Calculated properties

Calculations on SnSiGe2O8 (space group Imm2) with DFT (PBEsol) yield a lattice constant a of 6.253 Å, a lattice constant b of 6.371 Å, a lattice constant c of 5.852 Å, a density of 5.984 g/cm³ and a mean distance to the nearest neighbour of 1.849 Å.
Calculations on TiO2 (space group No. 152) (-0.5% uniaxial strain along [0001]) with DFT (PBE) yield a lattice constant a of 5.764 Å, a lattice constant c of 6.288 Å, a density of 2.199 g/cm³, a mean distance to the nearest neighbour of 1.820 Å, a shortest distance from O to its first shell of neighbours of 1.820 Å and a longest distance from O to its first shell of neighbours of 1.820 Å. In the lab, unstrained TiO2 (rutile, P42/mnm) shows a density of 4.25 g/cm³ (synthetic).
With DFT (PBE), we obtain for HfNiSi2 (space group No. 31) a lattice constant a of 3.872 Å, a lattice constant b of 5.703 Å, a lattice constant c of 5.179 Å, a density of 8.519 g/cm³ and a mean distance to the nearest neighbour of 2.465 Å.
Calculations on TaNbN (space group No. 129) (+1% biaxial strain in the (110) plane) with DFT (PBEsol) yield a lattice constant a of 3.127 Å, a lattice constant c of 7.990 Å, a density of 12.24 g/cm³, a mean distance to the nearest neighbour of 2.215 Å, a shortest distance from Nb to its first shell of neighbours of 2.223 Å and a longest distance from Nb to its first shell of neighbours of 2.223 Å.
Calculations on ZrO2 (space group No. 137) (at 6 GPa) with DFT (PBEsol) yield a lattice constant a of 3.559 Å, a lattice constant c of 5.104 Å, a density of 6.330 g/cm³, a mean distance to the nearest neighbour of 2.076 Å, a shortest distance from Zr to its first shell of neighbours of 2.076 Å and a longest distance from Zr to its first shell of neighbours of 2.076 Å. When ZrO2 (tetragonal, P42/nmc) at ambient pressure is measured, a = 5.11 Å (face-centred fluorite-type cell) and the density is 6.1 g/cm³ (high-temperature form).
Calculations on PdNiGe2 (space group No. 31) (+1% uniaxial strain along [001]) with DFT (PBE) yield a lattice constant a of 3.547 Å, a lattice constant b of 5.610 Å, a lattice constant c of 6.146 Å, a density of 8.429 g/cm³, a mean distance to the nearest neighbour of 2.441 Å and a shortest distance from Ni to its first shell of neighbours of 2.452 Å.
With DFT-LDA, we obtain for TiHf2NbO8 (space group No. 35) a lattice constant a of 6.650 Å, a lattice constant b of 6.697 Å, a lattice constant c of 6.182 Å, a density of 7.548 g/cm³, a mean distance to the nearest neighbour of 1.994 Å and a shortest distance from Nb to its first shell of neighbours of 1.970 Å.
With DFT (PBE), we obtain for InGa3O6 (space group Cm) (-1% uniaxial strain along [100]) a lattice constant a of 12.68 Å, a lattice constant b of 3.187 Å, a lattice constant c of 6.027 Å, a density of 5.875 g/cm³, a mean distance to the nearest neighbour of 1.910 Å and a shortest distance from O to its first shell of neighbours of 1.844 Å.
Calculations on Cu3SbSe4 (space group No. 160) (at 1.5 GPa) with DFT (PBE) yield a lattice constant a of 3.944 Å, a lattice constant c of 40.76 Å, a density of 5.700 g/cm³, a mean distance to the nearest neighbour of 2.418 Å, a shortest distance from Se to its first shell of neighbours of 2.342 Å and a longest distance from Se to its first shell of neighbours of 2.426 Å. Experiment gives Cu3SbSe4 (I-42m) at ambient pressure a density of 6 g/cm³ (298 K, pycnometric).
Calculations on Na9Sn4 (space group Cmcm) with r2SCAN meta-GGA yield a lattice constant a of 5.388 Å, a lattice constant b of 9.343 Å, a lattice constant c of 28.88 Å, a density of 3.115 g/cm³ and a mean distance to the nearest neighbour of 3.120 Å. When it is measured, a = 5.42, b = 9.39, c = 29.62 Å (diffraction, on the paper's own axes).
With PBE+D3(BJ), we obtain for In3GaSe4 (space group No. 156) (+2% uniaxial strain along [11-20]) a lattice constant a of 3.958 Å, a lattice constant c of 16.48 Å, a density of 5.357 g/cm³, a mean distance to the nearest neighbour of 2.611 Å, a shortest distance from Ga to its first shell of neighbours of 2.533 Å and a longest distance from Ga to its first shell of neighbours of 2.620 Å.
With DFT (PBEsol), we obtain for GeBiSbSe4 (space group No. 119) (at 6 GPa) a lattice constant a of 5.561 Å, a lattice constant c of 10.90 Å, a density of 7.087 g/cm³, a mean distance to the nearest neighbour of 2.713 Å, a shortest distance from Se to its first shell of neighbours of 2.621 Å and a longest distance from Se to its first shell of neighbours of 2.842 Å.